DFT results

Hf2V3N5 (R-3m), +1.6% biaxial strain in the (0001) plane / DFT-PBEsol / average volume per atom: 10 Å3/atom
Janus PtSSe (P3m1, trigonal), +2.4% biaxial strain in the (0001) plane, other dimensions held / PBE+D3(BJ) (remark: doubtful) / D(E) averaged from about 0.2 eV below to about 0.2 eV above E$_{F}$: 0.161 states/eV per atom
BeY$_{2}$As$_{2}$Te (P-6m2, hexagonal) / PW91 / m$_{h}$* (harmonic average over directions): 0.301 mₑ
MgCoAu (Amm2, orthorhombic), at 10 GPa / DFT-PBEsol / net magnetization: 0.4 Bohr magnetons per atom
germanium monoselenide, ultrathin sheet, -3% biaxial strain in its plane / DFT-PBEsol / E$_{vac}$ − E$_{CBM}$: 3.4 eV
Ta$_{2}$Nb$_{5}$C$_{7}$ (C2/m, monoclinic) / DFT-PBEsol / ΔH$_{f}$: -0.7 eV per atom
gallium(III) nitride (P6$_{3}$/mmc, hexagonal) / DFT-PBEsol (remark: without LO-TO splitting) / highest-frequency Γ mode without LO–TO splitting: 595 cm-1 [experiment: GaN (F-43m): highest zone-centre phonon = 552 cm⁻¹]
L21 Co$_{2}$FeAl / DFT-PBEsol / ρ: 7.496 g/cc / mean distance to the closest neighbouring atom: 2.435 Å / lattice constant a: 5.623 Å / closest interatomic contact involving cobalt: 2.435 Å [experiment: a = 5.731 Å (polycrystal, XRD)]
K2TaNbO6 (P4/mmm), -2.4% uniaxial strain along [001] / DFT-PBE / average volume per atom: 13 Å3/atom
AlGa3As2Sb2 (P1), P1 order with 42% unlike pairs / DFT-PBE / ΔH$_{f}$: -0.2 eV per atom
ordered Ba$_{0.5}$Sr$_{0.5}$HfO$_{3}$ (P4/mmm, tetragonal) / DFT-PBEsol / calculated bandgap: 3.6 eV
IrCu$_{2}$NiAl$_{4}$ (Pmm2, orthorhombic) / DFT-r2SCAN (remark: doubtful: it includes the strain energy of another functional's geometry) / ΔH$_{f}$: -0.6 eV per atom
Sc4InN5 (I4/mmm), +1.5% biaxial strain in the (001) plane, other dimensions held / DFT-PBE / avg. in-plane stress (+ = tension): 6.287 GPa
SrCu2Al2O6 (I4/mcm) / DFT-PBE / average volume per atom: 15 Å3/atom
ReRu$_{9}$ (P-6m2, hexagonal), -0.5% biaxial strain in the (0001) plane / MACE-MPA-0 (machine-learned potential) / average volume per atom: 14 Å3/atom
antimony selenoiodide (Pnma, orthorhombic), +1% uniaxial strain along [100], other dimensions held / PBE+D3(BJ) / strain energy per atom: 0.273 meV atom⁻¹ / σ (uniaxial, tension positive): 0.328 GPa
ordered RbBr$_{0.75}$Cl$_{0.25}$ (Im-3m, cubic) / WC / m$_{h}$* (harmonic average over directions): 1.073 mₑ
IrAl$_{2}$ (P4/mmm, tetragonal) / DFT-PBEsol (remark: without LO-TO splitting) / highest-frequency Γ mode without LO–TO splitting: 380 cm-1
HfSnNbSe$_{6}$ (P3m1, trigonal) / DFT (LDA) / D(E) averaged from about 0.2 eV below to about 0.2 eV above E$_{F}$: 0.310 states/eV per atom
hexagonal BaVSe$_{3}$ (P6$_{3}$/mmc, hexagonal), spins alternating (0001) planes / DFT-PBE / average volume per atom: 25 Å3/atom [experiment: BaVSe3 (P63/mmc): volume = 24.87 Å³/atom (diffraction)]
Sn2HfS6 (P-3m1) / HSE06@PBE / calculated bandgap: 1.9 eV
zinc blende Si$_{0.5}$Ge$_{0.5}$ / optB88-vdW (remark: doubtful: it includes the strain energy of another functional's geometry) / ΔH$_{f}$: 0.1 eV per atom
GeSnSe2Te (R3m) / rVV10 / ρ: 5.731 g/cc / mean distance to the closest neighbouring atom: 2.826 Å / lattice constant a: 4.066 Å / length of lattice vector c: 28.96 Å / Ge-site bond length averaged over the 3 nearest neighbours: 2.696 Å
YBi$_{2}$O$_{4}$Cl (P4/mmm, tetragonal), +0.75% uniaxial strain along [001] / revTPSS / average volume per atom: 17 Å3/atom [experiment: unstrained YBi2O4Cl (P4/mmm): volume = 16.46 Å³/atom (diffraction)]